NaLiAl2Te4 (I-4) was studied in HSE06, where its lowest optical phonon frequency at Γ (imaginary shown as negative) equals 44.70 cm⁻¹. orthorhombic ScMo5 (Cmmm, #65) was studied in r2SCAN, where its lowest optical phonon frequency at Γ (imaginary shown as negative) equals 175.7 cm⁻¹. Within HSE06, MgZrCuZn (F-43m) is found to have a lowest optical phonon frequency at Γ (imaginary shown as negative) of 125.5 cm⁻¹. Within PBEsol, ZrNbV4 (F-43m) (+1% uniaxial strain along [111], other dimensions held) is found to have a lowest optical phonon frequency at Γ (imaginary shown as negative) of 169.3 cm⁻¹. Within PET-MAD-S 1.6 (machine-learned potential), NiAs-type ScTe (P63/mmc, #194) (+3% [11-20] uniaxial strain) is found to have a lowest optical phonon frequency at Γ (imaginary shown as negative) of 116.1 cm⁻¹. orthorhombic Au2HgSiS2Se2 (Fmm2, #42) was studied in r2SCAN, where its lowest optical phonon frequency at Γ (imaginary shown as negative) equals -33.80 cm⁻¹. Within r2SCAN, rhombohedral TaWMoAs3 (R3, #146) is found to have a lowest optical phonon frequency at Γ (imaginary shown as negative) of 121.1 cm⁻¹. tetragonal CaFe2Si2 (I4/mmm, #139) (+2% [100] uniaxial strain) was studied in PBEsol, where its lowest optical phonon frequency at Γ (imaginary shown as negative) equals 192.0 cm⁻¹. In the lab, HfSiO4 (I41/amd) shows a thermal conductivity of 11 W/(m K) (polycrystal, 295 K). Within r2SCAN, HfSiO4 (I41/amd) is found to have a lowest optical phonon frequency at Γ (imaginary shown as negative) of 144.4 cm⁻¹, an average lattice thermal conductivity at 300 K of 20.16 W/mK, a 300 K lattice thermal conductivity (LTC) transverse to the c axis of 19.32 W/mK, a κL along the c axis at 300 K of 21.86 W/mK and an average κL at 300 K (isotopically pure) of 20.30 W/mK. Within MACE-MPA-0+D3(BJ) (machine-learned potential), rhombohedral Al4C3 (under +3.6% shear between [0001] and [11-20]) is found to have a lowest optical phonon frequency at Γ (imaginary shown as negative) of 160.8 cm⁻¹. rhombohedral InSbO3 (R3m, #160) was studied in PBEsol, where its lowest optical phonon frequency at Γ (imaginary shown as negative) equals 124.1 cm⁻¹, its mean high-frequency relative permittivity equals 4.493, its directionally averaged long-wavelength refractive index equals 2.120 and its birefringence (ne − no) equals -0.079. Within MACE-MPA-0 (machine-learned potential), trigonal Ba2AgAu (P3m1, #156) is found to have a lowest optical phonon frequency at Γ (imaginary shown as negative) of 29.56 cm⁻¹. monoclinic In3GaAs3Sb (Pm, #6) (+0.75% [001] uniaxial strain) was studied in r2SCAN, where its lowest optical phonon frequency at Γ (imaginary shown as negative) equals 36.15 cm⁻¹. TlS3Cl (R3m) was studied in r2SCAN, where its lowest optical phonon frequency at Γ (imaginary shown as negative) equals -63.20 cm⁻¹, its mean high-frequency relative permittivity equals 4.288 and its directionally averaged long-wavelength refractive index equals 2.071. orthorhombic SrCu2GaSn (Imm2, #44) was studied in PBEsol, where its lowest optical phonon frequency at Γ (imaginary shown as negative) equals 71.42 cm⁻¹. C49 TiSi2 (Cmcm, #63) (ε = +4.5% along [001], all other strain components zero) was studied in PET-OMat-S (machine-learned potential), where its lowest optical phonon frequency at Γ (imaginary shown as negative) equals 172.1 cm⁻¹. rhombohedral CsIrS2 (R-3m, #166) was studied in PBEsol, where its lowest optical phonon frequency at Γ (imaginary shown as negative) equals 64.94 cm⁻¹, its mean high-frequency relative permittivity equals 9.783 and its directionally averaged long-wavelength refractive index equals 3.128. Within vdW-DF2, trigonal Rh3P3I5Cl (P31m, #157) is found to have a lowest optical phonon frequency at Γ (imaginary shown as negative) of 40.14 cm⁻¹. Within r2SCAN, CrB-type NbB (+1.5% isotropic strain within the (010) plane) is found to have a lowest optical phonon frequency at Γ (imaginary shown as negative) of 209.5 cm⁻¹. Within PBEsol, monoclinic CsAg2TlCl4 (P2/m, #10) is found to have a lowest optical phonon frequency at Γ (imaginary shown as negative) of 18.44 cm⁻¹, a mean high-frequency relative permittivity of 4.467 and a directionally averaged long-wavelength refractive index of 2.114. Within r2SCAN, tetragonal AuFe2Zn (P4/mmm, #123) is found to have a lowest optical phonon frequency at Γ (imaginary shown as negative) of 118.1 cm⁻¹. orthorhombic Ni5Al3 (Cmmm, #65) (+3% isotropic strain within the (010) plane) was studied in HSE12s, where its lowest optical phonon frequency at Γ (imaginary shown as negative) equals 108.6 cm⁻¹. monoclinic AgSbS (C2/m, #12) (at 4.5 GPa) was studied in r2SCAN, where its lowest optical phonon frequency at Γ (imaginary shown as negative) equals 37.46 cm⁻¹. Within MACE-MPA-0 (machine-learned potential), monoclinic AuInSTe (Cc, #9) is found to have a lowest optical phonon frequency at Γ (imaginary shown as negative) of 18.40 cm⁻¹.